First-principles data

At the DFT (PBEsol) level, ZrSiC2 (P3m1) shows an enthalpy of formation of -0.1 eV atom⁻¹.

At the HSE06@PBE level, AlTaO4 (Pbcn) (+2% uniaxial strain along [010], other dimensions held) shows a computed direct band gap of 5.202 eV.

According to PBE+D3(BJ), rocksalt cesium fluoride has an average volume per atom of 28 A^3/atom. Measurements on it find a volume of 27.11 Å³/atom (diffraction).

At the LAK level, pyrite-type ruthenium oxide shows a mean density of states in a window of roughly ±0.4 eV centred on EF of 0.462 states/eV per atom.

According to PET-OMat-S (machine-learned potential), LaNiHgSi (Cmmm) (+1% biaxial strain in the (001) plane) has an energy relative to the unstrained structure of 1.712 meV/atom and an avg. in-plane stress (+ = tension) of 1.271 GPa.

At the RPBE level, Sc2InN3 (Immm) (+2.4% biaxial strain in the (001) plane, other dimensions held) shows an energy relative to the unstrained structure of 17.78 meV/atom and an avg. in-plane stress (+ = tension) of 9.116 GPa.

According to AM05, VFeP (F-43m) has an average volume per atom of 12 A^3/atom.

At the DFT (PBEsol) level, TiMo2CN2 (P-3m1) shows an average volume per atom of 10 A^3/atom.